Simulation summary

Task: estimate the MACE-MPA-0 (machine-learned potential) result for GaAl₂N₃ (P-3m1).
Answer: mean atomic volume 9 Å³/atom

Q: What does PBEsol give for Mg2Hg2SSe3 (P3m1)?
A: The formation energy from the elements is -0.7 eV/atom.

Task: estimate the LDA result for BaSr₅O₆ (P-62m).
Answer: hole effective mass (harmonic mean over directions) 0.761 m_0 and mixing enthalpy with respect to P63/mmc BaO and P63/mmc SrO 11.01 meV per atom

Q: What does r²SCAN give for BaSr (Pm-3m) (remark: without LO-TO splitting)?
A: The maximum zone-center phonon frequency (no LO-TO splitting) is 90 cm⁻¹.

Task: estimate the PET-OMat-S (machine-learned potential) result for Au2GeSTe2 (P3m1).
Answer: formation energy from the elements 0.0 eV/atom

Q: What does HSE06 give for SrMgAg₅ (I-4m2) (-1.5% strain applied along the [001] axis)?
A: The DOS near E_F (about ±0.2 eV) is 0.346 states/eV per atom, the energy difference ΔE with respect to the unstrained lattice is 1.249 meV per atom and the uniaxial stress σ (positive in tension) is -1.331 GPa.

Q: What does r²SCAN give for Tl₂CdZnF₆ (P4/mmm) (under biaxial strain of +2.4% in the (001) plane)?
A: The lattice strain Δd/d_0 of the (001) planes is -1.696 %.

Task: estimate the HISS result for SnGe5 (P-4m2) (remark: doubtful).
Answer: computed band gap 0.7 eV

Q: What does rVV10 give for Zr2TaSe4Te2 (C2/m) (remark: doubtful)?
A: The DOS near E_F (about ±0.2 eV) is 0.441 states/eV per atom.

Q: What does PBEsol give for TlBiO4 (Cmmm) (remark: doubtful: the cells may differ in a second way, such as a distortion that only some of them made, so their differences needn't come from the stated change)?
A: The formation energy from the elements is -0.8 eV/atom.

Task: estimate the r²SCAN+D3(BJ)-ATM result for Ca₂HgF₆ (Immm).
Answer: average high-frequency dielectric constant 2.524 and n_avg (long-wavelength limit, mean over directions) 1.589

Q: What does DD-r²SCANH give for Zn3S2Se (R3m)?
A: The computed band gap is 3.1 eV.

Q: What does PBEsol give for Ta₄AlSi (I422)?
A: The mean atomic volume is 16 Å³/atom.

Q: What does SevenNet-0 (machine-learned potential) give for MoGeO₂ (R-3m) (-1% strain applied along the [11-20] axis)?
A: The mean atomic volume is 14 Å³/atom.

Q: What does PBEsol give for SrCdS2O8 (R-3)?
A: The formation energy from the elements is -1.9 eV/atom.

Task: estimate the PBEsol result for PbSnSSe (R3m) (+2.4% biaxial strain in the (0001) plane).
Answer: mean atomic volume 27 Å³/atom

Q: What does PBEsol+D3(BJ) give for Ga₃AlP₂Sb₂ (P3m1)?
A: The DOS near E_F (about ±0.2 eV) is 0.033 states/eV per atom.

In experiments on CaF2 (Fm-3m), the volume is 13.58 Å³/atom (diffraction).
Task: estimate the PET-OMAD-S (machine-learned potential) result for CaF₂ (P-62m).
Answer: mean atomic volume 12 Å³/atom

Q: What does HSE06 give for W2VB4 (Immm) (remark: without LO-TO splitting)?
A: The maximum zone-center phonon frequency (no LO-TO splitting) is 939 cm⁻¹.

Task: estimate the optB88-vdW result for SrMg₂In₃Pd₂ (Cm) (remark: doubtful: it includes the strain energy of another functional's geometry).
Answer: mixing enthalpy with respect to Immm SrMg₅Pd₂ and Immm SrIn₅Pd₂ -70.03 meV per atom

Task: estimate the r²SCAN result for MgBe₂Te₃ (Cc).
Answer: bulk modulus 51 GPa

Q: What does AM05 give for SrAu3Ag2 (P6/mmm)?
A: The computed band gap is 0.0 eV.

Task: estimate the LDA result for Sc₆As₂PSe₃ (C2/m) (+1.2% strain applied along the [100] axis).
Answer: DOS near E_F (about ±0.4 eV) 0.381 states/eV per atom, energy difference ΔE with respect to the unstrained lattice 1.296 meV per atom and uniaxial stress σ (positive in tension) 1.880 GPa

Q: What does r²SCAN give for YScIn₂N₄ (P4/mmm) (under biaxial strain of +1.2% in the (001) plane) (remark: without LO-TO splitting)?
A: The maximum zone-center phonon frequency (no LO-TO splitting) is 523 cm⁻¹.

Task: estimate the HISS result for CaAgCuSi₂ (I-4m2) (at 6 GPa).
Answer: computed band gap 0.0 eV

Task: estimate the HSE06 result for Zn₂Cd₂SeS₂Te (Cm).
Answer: mean Zn–neighbor distance (4 nearest neighbors) 2.497 Å and mean Cd–neighbor distance (4 nearest neighbors) 2.623 Å

Task: estimate the HSE06 result for Bi₂O₂Te (I4/mmm) (under biaxial strain of +0.8% in the (110) plane).
Answer: computed band gap 0.2 eV

As measured, unstrained LiNbO3 (R-3) has a highest zone-centre phonon of 738 cm⁻¹ (powder, Raman scattering).
Task: estimate the r²SCAN result for ferroelectric LiNbO3 (R3c) (+2.4% shear strain between [0001] and [1-100]) (remark: without LO-TO splitting).
Answer: maximum zone-center phonon frequency (no LO-TO splitting) 889 cm⁻¹

Q: What does PBEsol give for Ti₂Ta₃ (R-3m)?
A: The mean atomic volume is 17 Å³/atom.

Task: estimate the r²SCAN result for LaPtAsO6 (P312) (on the lattice of LaPtSbO6) (remark: without LO-TO splitting).
Answer: maximum zone-center phonon frequency (no LO-TO splitting) 667 cm⁻¹

Q: What does r²SCAN+rVV10 give for W3MoS4O4 (Pm) (-1% uniaxial strain along [100])?
A: The computed band gap is 0.9 eV.

Q: What does GLLB-SC give for Tl3TeBr (C2/m) (-3% biaxial strain in the (100) plane)?
A: The computed lowest direct bandgap is 1.748 eV.